compound, symmetry, system, theory, bulk modulus K [GPa], observed
cubic ordered Sn₀.₅Ge₀.₅, F4̄3m, -3% (001) biaxial strain, DFT-PBEsol, 62, -
trigonal SrGaGeH, P3m1, -, DFT-PBEsol, 52, -
tetragonal potassium lithium selenide (KLiSe), P4/nmm, -, DFT-PBEsol, 26, -
α-LiGaO₂, -, -, DFT-PBEsol, 134, -
trigonal ordered Mg₀.₅Zn₀.₅Se, P3m1, -, DFT (LDA), 60, -
hexagonal tantalum phosphide (TaP), P6̄m2, -, DFT-PBEsol, 216, TaP (I41md): bulk modulus = 225 GPa (synchrotron XRD in a diamond anvil cell)
Ga2AlP3, I-4m2, -, PET-OMAD-S (machine-learned potential), 80, -
NiAsSe, P213, -, DFT-PBEsol, 121, -
hexagonal titanium tungsten ruthenium carbide (TiWRuC), P6₃mc, -, PET-OMat-S (machine-learned potential), 243, -
tetragonal hafnium tin oxide (HfSnO₄), I4₁md, -, PET-OMAD-S (machine-learned potential), 198, -
hexagonal TaWCo₆ intermetallic, P6̄m2, -, DFT (r2SCAN), 293, -
half-Heusler NbFeBi, -, -, PET-OMAD-S (machine-learned potential), 157, -
cubic ruthenium osmium silicide (RuOs₃Si₄), Im3̄m, -, PET-OMAD-S (machine-learned potential), 276, -
tetragonal TiRhCoAl intermetallic, P4mm, -, DFT-PBEsol, 202, -
rhombohedral ordered Al₀.₂₅Sc₀.₂₅In₀.₅N, R3̄m, -, DFT-PBEsol, 204, -
PtAl5, P4/mmm, -, DFT-PBEsol, 106, -
HfTiCN, P4/mmm, -, DFT (r2SCAN), 269, -
tetragonal ordered Ta₀.₅Nb₀.₅C, P4/mmm, -, PET-MAD-S 1.6 (machine-learned potential), 235, -
wurtzite AlSb, -, -, DFT-PBEsol, 54, "AlSb (zincblende, F-43m): bulk modulus = 58.2 GPa"
alpha-Sn, Fd3̄m, -2% (001) biaxial strain, DFT-PBEsol, 47, unstrained Sn (Fd-3m): bulk modulus = 42.5 GPa (semiconducting form)
Ga2AlNAs2, I-4m2, -, PET-MAD-S 1.6 (machine-learned potential), 91, -
AlB2-type MgB2, P6/mmm, -, DFT-PBEsol, 152, bulk modulus = 151 GPa
InAlN2, R3m, +1.5% biaxial strain in the (0001) plane, DFT-PBEsol, 148, -
GaAlSb2, P-4m2, +2.4% biaxial strain in the (001) plane, DFT-PBEsol, 47, -